At the DFT (r2SCAN) level, the tetragonal LuCuHfS4 (110) surface (P4122) shows an ionization potential of 5.27 eV.
According to DFT (r2SCAN), monoclinic Ba24LaO25 (C2) (remark: the magnetic order is undecided) has a magnetic moment of 0.02 μB/atom.
In experiments on Bi (phase not stated), the mean surface energy is 0.521 J/m² (512 K, in vacuum or argon). At the r²SCAN+rVV10 level, the (02-21) surface of rhombohedral Bi (R-3m) shows a surface energy of 0.43 J/m2.
At the r²SCAN+rVV10 level, Na2Mg2OS2 (I4/mmm) shows a density of 2.53 g/cm³ and a cohesive energy of 3.99 eV/atom.
As measured, CuWO4 (P-1) has a volume of 11.10 Å³/atom (diffraction). At the r²SCAN+U level, CuWO4 (Cmmm) shows a volume of 11.5 Å³/atom.
According to hybrid DFT (HSE06), orthorhombic CaZr2O5 (Cmcm) has a magnetic moment of 0.00 μB/atom.
According to DFT (r2SCAN), KHg4Ga5S12 (P1) has a bulk modulus of 36 GPa.
According to the study of doping limits (r²SCAN+rVV10, against HSE06's band edges), orthorhombic plumbous oxide (PbO) (Pbcm) has a p-type doping limit above the valence-band top of 0.68 eV and a n-type doping limit below the conduction-band bottom of -0.04 eV.
According to DFT (r2SCAN), tetragonal IrPd2Al2Bi (I4/mmm) has a formation energy of -0.72 eV/atom.
At the DFT (r2SCAN) level, rhombohedral Co2Be3 (R-3m) (remark: the magnetic order is undecided) shows a magnetic moment of 0.00 μB/atom.
According to DFT (r2SCAN), YB3O6 (Pbcn) has a formation energy of -2.97 eV/atom.
At the DFT (r2SCAN) level, RhAl2 (Fm-3m) shows a volume of 16.5 Å³/atom.
According to DFT (r2SCAN), the rhombohedral Al3ReO6 (01-12) surface (R-3) has a surface energy of 1.64 J/m2.
At the DFT (r2SCAN) level, trigonal NiPd4Cu (P-3m1) shows a formation energy of -0.05 eV/atom.
At the r²SCAN+rVV10 level, rhombohedral caesium hexafluorotantalate (CsTaF6) (R-3) shows a density of 5.16 g/cm³, an energy above competing phases of -63 meV/atom and a cohesive energy of 5.33 eV/atom.
At the DFT (r2SCAN) level, Mo63Rh9Al8 (P4/mmm) shows a shear modulus of 117 GPa and a Young's modulus of 305 GPa.